crystal, space group, system, theory, remark, result, expt.
rhombohedral Ag₄Pd₄Au₂Po₄Te₇, R3̄m, -, "r2SCAN, intrinsic part, bands filled at 300 K", -, "σSH (r2SCAN, spin ∥ spin current) 359 ħ/e S/cm; spin Hall conductivity σSH from the r2SCAN meta-GGA 719 ħ/e S/cm", -
triclinic AgCu₄Ta₃O₁₂, P1̄, temperature: 300, Boltzmann equation in r2SCAN+U, without scattering by spins, "mean phonon thermal conductivity κph at 300 K calculated using r2SCAN with a Hubbard U correction 3.28 W m-1 K-1; lowest directional κL at 300 K (r2SCAN+U, phonon BTE) 3.05 W m-1 K-1; r2SCAN+U Boltzmann-transport phonon thermal conductivity anisotropy factor (highest/lowest direction) at T = 300 K 1.18", -
monoclinic ordered Hf₀.₅Ti₀.₅Ta₀.₅Nb₁.₅O₄N₂, P2₁, -, "r2SCAN with the gap of HSE06, with independent particles", -, "Im(ñ) of the film at 532 nm 0.00; n (film, λ = 532 nm) 2.85", -
monoclinic (NO)(PF₆), P2₁, -, BSE on r2SCAN, -, oxygen K-edge XANES linear dichroic signal 9.92 Mb; energy of the first O K-edge peak below the conduction band minimum (BSE) 8.0 eV, -
rhombohedral WTe₇O₂₄, R3̄, -, Boltzmann equation in the hybrid HSE06, -, "lattice thermal conductivity anisotropy ratio κ_max/κ_min at 300 K (BTE, HSE06) 1.45; smallest principal value of the HSE06 BTE lattice thermal conductivity tensor at 300 K 27.80 W m-1 K-1; HSE06-BTE average phonon linewidth normalized by frequency at 300 K 0.80 %; directionally averaged HSE06 κL at 300 K 31.9 W m-1 K-1", -
Bi2O3, Cmc21, -, HSE06 hybrid DFT, -, average volume per atom 20.0 Å³ per atom, Bi2O3 (P-421c): volume 16.88 Å³/atom (diffraction)
YBeSi, P63/mmc, -, DFT (PBEsol), -, intrinsic resistivity at 300 K 15.2 micro-ohm cm, -
trigonal BaCd₂P₂, P3̄m1, -, r2SCAN meta-GGA, -, electron DOS mass 0.37 m_0; density of states effective mass of holes mdh 0.83 m_0; minimum energy separation to the next conduction band for states near the CBM 0.03 eV; lightest principal electron mass 0.13 m_0; m*e along the heaviest axis 3.97 m_0; energy of the lowest opposite-spin conduction state above the conduction band minimum 0.00 eV, -
monoclinic LiMg₂InSb₄, Pc, -, r2SCAN meta-GGA, -, average volume per atom 28.8 Å³ per atom, -
MgO, P63/mmc, -, r2SCAN meta-GGA, -, average volume per atom 9.3 Å³ per atom, "MgO (Fm-3m): volume 9.35 Å³/atom (300 K, diffraction)"
tetragonal MgGe, P4/mmm, -, DFT (PBEsol), -, average volume per atom 18.7 Å³ per atom, -
orthorhombic ordered Ge₀.₇₅Si₀.₂₅O₂, Cmmm, -, HSEsol, -, total magnetic moment per atom 0.00 μ_B/atom, -
monoclinic Ba₂Zn₂BrF₇, P2₁/m, -, r2SCAN meta-GGA, -, r2SCAN high-frequency relative permittivity 2.68, -
Ni2GeSi, P21/m, -, r2SCAN meta-GGA, -, shear modulus μ 80 GPa; Young's modulus (Y) 206 GPa, -
monoclinic BaSrScGaO₅, Cc, -, a fit to the RPA's screening (on r2SCAN's bands), -, inverse screening length 1.39 Å⁻¹, -
ScRuNOF6, Aea2, -, "r2SCAN+rVV10, harmonic", -, "lowest Γ-point optical phonon frequency (r2SCAN, negative if imaginary) 28 cm⁻¹; maximum Γ-point phonon frequency ω_max (r²SCAN, no non-analytic term correction) 2056 cm⁻¹; lowest r2SCAN vibrational frequency among modes that double the unit cell (negative for an imaginary mode) 19 cm⁻¹; frequency of the most unstable phonon mode from r2SCAN (negative, or 0 if all modes are stable) 0 cm⁻¹; maximum phonon energy ħω_max (r²SCAN) 2079 cm⁻¹; avg. phonon freq. (DFT, r2SCAN) 370 cm⁻¹", -
tetragonal BeF₂, P4₂/nmc, -, HSE06 hybrid DFT, -, computed Eg 11.22 eV, -
monoclinic Y₃Te₂Se₂, C2/m, start: r²SCAN, G₀W₀@r2SCAN, -, inelastic lifetime τ of 2 eV electrons in the G0W0 approximation 2.8 fs; electron IMFP at 2 eV (G0W0) 0.9 nm; electron IMFP at 5 eV (G0W0) 0.7 nm, -
tetragonal ordered In₂Al₂Sn₀.₅Si₀.₅Te₄, P4̄, -, HSE06 hybrid DFT, -, "computed smallest direct band-gap energy Eg,dir 1.78 eV", -
rhombohedral Ir₂Pt₆BeSi₃, R3m, -, r2SCAN meta-GGA, -, total magnetic moment per atom 0.00 μ_B/atom, -
hexagonal BeCo₂O₄, P6₃mc, -, r2SCAN meta-GGA, -, r2SCAN high-frequency relative permittivity 7.16, -
InGaO3, R3c, "temperature: 300, carriers: electrons, doping: 19", r2SCAN meta-GGA, -, "second-best-axis μn at 300 K computed with AMSET 324 cm2/V·s; ratio of POP to total scattering rate for electrons in the pristine crystal at T = 300 K 80 %; 1/τ_POP (electrons, pure crystal, 300 K) 20.4 per ps; μe (n = 10¹⁹ cm⁻³, 300 K, AMSET) 232 cm2/V·s; electron conductivity σn at 300 K (10¹⁹ electrons/cm³, AMSET) 371 S/cm; AMSET power factor at 300 K and optimal electron doping along the most favourable axis 3.6 μW/(cm K²)", -
tetragonal V₂O₅, P4/nmm, -, HSE06 hybrid DFT, -, average volume per atom 14.0 Å³ per atom, V2O5 (Pmmn): volume 12.91 Å³/atom (diffraction)
Ru3In2Sb5, I-43m, (111) surface, r2SCAN+rVV10, -, E_surf 1.26 J m-2, -